{"formula": "rhombohedral GaYO3", "sg": "R-3c", "case": "same cell size and shape as LaGaO3", "xc": "HISS", "calculated bandgap energy [eV]": 6.33}
{"formula": "orthorhombic Al4NiRhRu2", "sg": "Pmm2", "case": "-1% strain applied along the [100] axis", "xc": "HSE06 hybrid DFT", "calculated bandgap energy [eV]": 0.00}
{"formula": "orthorhombic Au2Ag4Y4CaSr", "sg": "Imm2", "xc": "MS-B86bl", "calculated bandgap energy [eV]": 0.00}
{"formula": "Ba2Sc2AsP", "sg": "Imma", "xc": "HISS", "calculated bandgap energy [eV]": 0.00}
{"formula": "trigonal WNbSe2Te2", "sg": "P3m1", "xc": "HSE06 hybrid DFT", "calculated bandgap energy [eV]": 0.00}
{"formula": "ilmenite-type TiNiO3", "case": "under uniaxial strain of -1.5% in the [0001] direction, other dimensions fixed", "xc": "rVV10+U+SOC", "remark": "not the ground state", "calculated bandgap energy [eV]": 3.00}
{"formula": "cubic TaCrSrBaO6", "sg": "F-43m", "xc": "PBEsol+DMFT", "remark": "not the ground state", "calculated bandgap energy [eV]": 2.54}
{"formula": "trigonal ScRbSe2", "sg": "P-3m1", "case": "same cell size and shape as KScSe2", "xc": "DD-RSH-CAM", "calculated bandgap energy [eV]": 2.86}
{"formula": "tetragonal MoZnO4", "sg": "I4_1/a", "xc": "GW (G0W0@HSE06)", "calculated bandgap energy [eV]": 3.55, "lab value": "MoZnO4 (P2/c): band gap 3.17 eV (powder, diffuse reflectance)"}
{"formula": "rhombohedral H4GeNCl3", "sg": "R3", "case": "pressurized to 1 GPa", "xc": "HSE06+D3", "calculated bandgap energy [eV]": 2.88}
{"formula": "Pb2Sn2SeSTe2", "sg": "P2/m", "xc": "HSE06 hybrid DFT", "calculated bandgap energy [eV]": 0.21}
{"formula": "fluorite-type SrCl2", "sg": "Fm-3m", "xc": "HSE06 hybrid DFT", "calculated bandgap energy [eV]": 6.47, "lab value": "band gap 7.5 eV"}
{"formula": "CaPbF4", "sg": "P4/mmm", "xc": "HSE06 hybrid DFT", "calculated bandgap energy [eV]": 5.83}
{"formula": "LaPt3", "sg": "Pm-3m", "xc": "SG4", "calculated bandgap energy [eV]": 0.00}
{"formula": "AgAlS2", "sg": "R-3m", "xc": "WC", "calculated bandgap energy [eV]": 1.57, "lab value": "AgAlS2 (chalcopyrite, I-42d): band gap 3.13 eV"}
{"formula": "hexagonal GaHf2B6", "sg": "P6/mmm", "xc": "r2SCAN meta-GGA", "calculated bandgap energy [eV]": 0.00}
{"formula": "tetragonal AlGa3P4", "sg": "P-4m2", "case": "+1.5% isotropic strain within the (001) plane", "xc": "HSE06 hybrid DFT", "calculated bandgap energy [eV]": 2.08}
{"formula": "monoclinic TiZr2HfO8", "sg": "Pm", "case": "+2% isotropic strain within the (001) plane", "xc": "GW (G0W0@PBE)", "calculated bandgap energy [eV]": 5.51}
{"formula": "OsB", "sg": "Immm", "xc": "HISS", "calculated bandgap energy [eV]": 0.00}
{"formula": "monoclinic SnSr2SiGe", "sg": "Pm", "xc": "PBEsol+D3", "calculated bandgap energy [eV]": 0.00}
{"formula": "orthorhombic RhSn2Cu9", "sg": "Immm", "xc": "AM05", "calculated bandgap energy [eV]": 0.00}
{"formula": "orthorhombic BrCl", "sg": "Cmcm", "case": "+0.5% isotropic strain within the (100) plane", "xc": "r2SCAN meta-GGA", "calculated bandgap energy [eV]": 2.13}
{"formula": "Ca2P2O7", "sg": "C2/m", "xc": "HSE06 hybrid DFT", "calculated bandgap energy [eV]": 7.17, "lab value": "Ca2P2O7 (phase not stated): optical gap 8.3 eV"}
{"formula": "monoclinic BaCO3", "xc": "DFT-LDA", "calculated bandgap energy [eV]": 4.33}